[r2SCAN meta-GGA] Sm4EuNi3C (Pmmn) (remark: 4f moments left out): largest atomic moment = 7.39 μB, magnetisation = 0.00 T, size of the spin polarisation at Fermi level = 0.00 %, lead of parallel spins over the best other order = -26 meV per magnetic atom
[HSE06 hybrid DFT] Zn10Fe3P11S36 (P1): theoretical band gap = 1.40 eV
[r2SCAN meta-GGA] MnFeIr (Imm2): net moment = 0.11 μB per atom
[r2SCAN meta-GGA] In2RuNbO8 (P2/c, No. 13): largest atomic moment = 1.43 μB, magnetisation = 0.00 T, lead of parallel spins over the best other order = -42.2 meV per magnetic atom
[diffusion Monte Carlo on cohesion (with LDA's fixed nodes)] zincblende magnesium selenide (F-43m, No. 216): cohesive energy by diffusion Monte Carlo = 3.55 eV per atom [expt.: MgSe (phase not stated): cohesive energy 662 kJ/mol, or 3.43 eV per atom (heats of formation)]
[r2SCAN meta-GGA] double perovskite LiNd2OsO6 (011) surface (remark: 4f levels left out): ionization potential = 3.64 eV
[r2SCAN meta-GGA] Mo3CrC3 (P6_3/mmc, No. 194): volume = 10.7 Å³ per atom
[r2SCAN meta-GGA] MgHfMn2 (I4/mmm): density = 7.29 g/cm³, energy above competing phases = 252 meV/atom, cohesive energy = 3.52 eV/atom, states at Fermi level = 0.50 per eV per atom
[r²SCAN+rVV10] hauerite (manganese disulfide) (Pa-3, No. 205), (201) slab: surface energy = 0.75 J/m²
[r2SCAN meta-GGA] Zn3WO5 (Cmc21): density = 7.15 g/cm³, energy above competing phases = 170 meV/atom, cohesive energy = 4.59 eV/atom
[r²SCAN+U] MnO2 (Pa-3): volume = 8.6 Å³ per atom [expt.: MnO2 (P42/mnm): volume 9.25 Å³/atom (diffraction)]
[GGA-PBEsol] Mn2GaN (P6_3/mmc, No. 194): net moment = 0.00 μB per atom
[the learned potential PET-OMATPES, at its own relaxed structure and not DFT's] GaCrS3 (Pnma): volume in a learned potential, at its own relaxed structure = 20.80 Å³ per atom, formation energy in a learned potential, at its own relaxed structures = -0.987 eV per atom, energy above rivals in a learned potential, at its own relaxed structures = -20 meV per atom
[r2SCAN meta-GGA] YAG (Pm, No. 6): shear modulus = 76 GPa, Young's modulus = 192 GPa [expt.: Y3Al5O12 (Ia-3d): shear modulus 114 GPa (single crystal, 295 K, from measured single-crystal elastic constants), Young's modulus 282 GPa]
[r2SCAN meta-GGA] Sr6Nb4O15 (C2/c, No. 15): volume = 13.8 Å³ per atom
[r²SCAN+U] AlCr7O12 (R-3, No. 148): net moment = 0.00 μB per atom
[r2SCAN meta-GGA] LiTaWN4 (Pmn2_1, No. 31): net moment = 0.00 μB per atom
[r²SCAN+rVV10] NiAu4S3 (P2, No. 3): theoretical band gap = 0.17 eV
[r2SCAN meta-GGA] lanthanum monofluoride (P6_3/mmc, No. 194): density = 6.64 g/cm³, cohesive energy = 5.07 eV/atom, states at Fermi level = 0.339 per eV per atom
[r²SCAN+U] CuFeRu2O6 (Ibca): energy of formation = -1.14 eV per atom
[r²SCAN+rVV10] ZnRh2SiS6 (P21): net moment = 0.00 μB per atom
[r²SCAN+U] copper ferrite (P4_122, No. 91): energy of formation = -1.42 eV per atom [expt.: CuFe2O4 (phase not stated): formation enthalpy -230.69 kcal/mol (single crystal, 298 K)]
[r2SCAN meta-GGA] In2TaO5 (Pc): volume = 13.7 Å³ per atom
[TASK] calcium pyroarsenate (Imma, No. 74): theoretical band gap = 2.48 eV
[r2SCAN meta-GGA] RaZrF6 (Fm-3m, No. 225): net moment = 0.00 μB per atom
[GW (G₀W₀@r²SCAN)] Sc4SiS8 (F-43m, No. 216): theoretical band gap = 1.81 eV
[DD-RSH-CAM with spin-orbit coupling] cubic barium chloride (Fm-3m, No. 225): theoretical band gap = 8.86 eV
[r2SCAN meta-GGA] Y3AlN4 (Pca2_1, No. 29): energy of formation = -1.79 eV per atom
[r²SCAN+D3] NbCo2 (I4/mmm): net moment = 0.00 μB per atom
[r²SCAN+rVV10] wurtzite-stannite copper magnesium tin sulfide: bulk modulus = 73 GPa
[r²SCAN+rVV10] Zn2SnSb2 (C2/m, No. 12): energy of formation = -0.04 eV per atom
[r2SCAN meta-GGA] LiMnOs3 (C2/m): density = 14.39 g/cm³, energy above competing phases = 64 meV/atom